* PbSi9 in R3m, pressure: 4 GPa: PET-MAD-S 1.6 (machine-learned potential) average volume per atom 20.8 A^3/atom
* CuAu-ordered AgInSe2 in P-4m2, +1.5% biaxial strain in the (110) plane: MACE-MPA-0+D3(BJ) (machine-learned potential) average volume per atom 27.9 A^3/atom [expt.: unstrained AgInSe2 (I-42d): volume = 27.00 Å³/atom (diffraction)]
* SrAg2Hg in Cmcm, +3.6% [001] uniaxial strain: CHGNet 0.3.0 (machine-learned potential) average volume per atom 25.3 A^3/atom
* rhombohedral BaTiO3 in R3m: WC average volume per atom 12.8 A^3/atom [expt.: volume = 12.83 Å³/atom (diffraction)]
* ordered Hf0.5Zr0.5SiO4 in I-4m2, pressure: 15 GPa: PBEsol average volume per atom 10.2 A^3/atom
* ordered PbS0.5Se0.25Te0.25 in I-4m2: PBE average volume per atom 30.1 A^3/atom
* CdIn2GeO6 in P-6m2: r²SCAN average volume per atom 13.1 A^3/atom
* TiSi2O6 in C2, +1.6% [010] uniaxial strain: PET-MAD-S 1.6 (machine-learned potential) average volume per atom 14.7 A^3/atom
* ordered Ba0.5Ca0.5ZrO3 in P4/mmm, pressure: 12 GPa: PBE average volume per atom 13.7 A^3/atom
* Ti4CN3 in C2/m: MACE-MPA-0 (machine-learned potential) average volume per atom 9.6 A^3/atom
* zincblende InSb: revPBE average volume per atom 37.0 A^3/atom [expt.: volume = 33.98 Å³/atom (diffraction)]
* YNbO4 in P2/c, +2% biaxial strain in the (010) plane: PBEsol average volume per atom 12.3 A^3/atom [expt.: unstrained YNbO4 (C2/c): volume = 12.36 Å³/atom (diffraction)]
* Cs2PdC2 in P-3m1: PBEsol average volume per atom 28.2 A^3/atom [expt.: volume = 29.02 Å³/atom (diffraction)]
* cubic CsPbBr3 in Pm-3m, +1.6% uniaxial strain along [111]: PBE average volume per atom 43.5 A^3/atom [expt.: unstrained CsPbBr3 (Pm-3m): volume = 40.45 Å³/atom (diffraction)]
* Zr6CN5 in P2/m, +1.2% [100] uniaxial strain: PET-OMat-S (machine-learned potential) average volume per atom 12.4 A^3/atom
* LiPtInPb in F-43m: PET-OMat-S (machine-learned potential) average volume per atom 20.0 A^3/atom
* BiFe2SbO6 in Cm, +1% biaxial strain in the (100) plane: PBE average volume per atom 14.7 A^3/atom
* IrAu3N in Pm-3m: PBEsol average volume per atom 14.9 A^3/atom
* CuNiCl4 in Cmmm: PBE average volume per atom 21.1 A^3/atom
* PtNiGe2 in Pmc21, +3.6% biaxial strain in the (001) plane: MACE-MPA-0 (machine-learned potential) average volume per atom 15.9 A^3/atom
* Na2Mg2CS in P4mm, +0.75% (001) biaxial strain: PBEsol average volume per atom 18.1 A^3/atom
* WMo2 in P-3m1, +1.2% biaxial strain in the (0001) plane: r²SCAN average volume per atom 16.0 A^3/atom
* IrNi3Si4 in Pm, -1% biaxial strain in the (100) plane: GFN1-xTB (tight binding) (remark: doubtful: it relaxed to a cell whose proportions differ from the given one's by over 8%) average volume per atom 14.1 A^3/atom
* Sr2SnTiO6 in Fm-3m: PBEsol average volume per atom 12.6 A^3/atom
* Si9C in Cm: PBE average volume per atom 18.3 A^3/atom
* PtNi2 in I4/mmm: MACE-MPA-0 (machine-learned potential) average volume per atom 12.7 A^3/atom
* zinc-blende GaAs in F-43m: r2SCAN+D3(BJ) average volume per atom 22.6 A^3/atom [expt.: volume = 22.59 Å³/atom (diffraction)]
* In2Te5 in I4/m: PBE+D3(BJ) average volume per atom 34.0 A^3/atom [expt.: In2Te5 (C2/c): volume = 35.19 Å³/atom (diffraction)]
* ordered Hf0.75Zr0.25O2 in P-4m2: PET-MAD-S 1.6 (machine-learned potential) average volume per atom 11.2 A^3/atom
* Ti4CoAlN2 in P-6m2, +1.5% [0001] uniaxial strain: PBEsol average volume per atom 12.2 A^3/atom
* CoPt2Ni in Cm, -1.5% [100] uniaxial strain: EAM (force field) average volume per atom 12.7 A^3/atom
* ordered MgSi0.5Ge0.5O3 in Cm: rigid-ion Morse (force field) average volume per atom 9.9 A^3/atom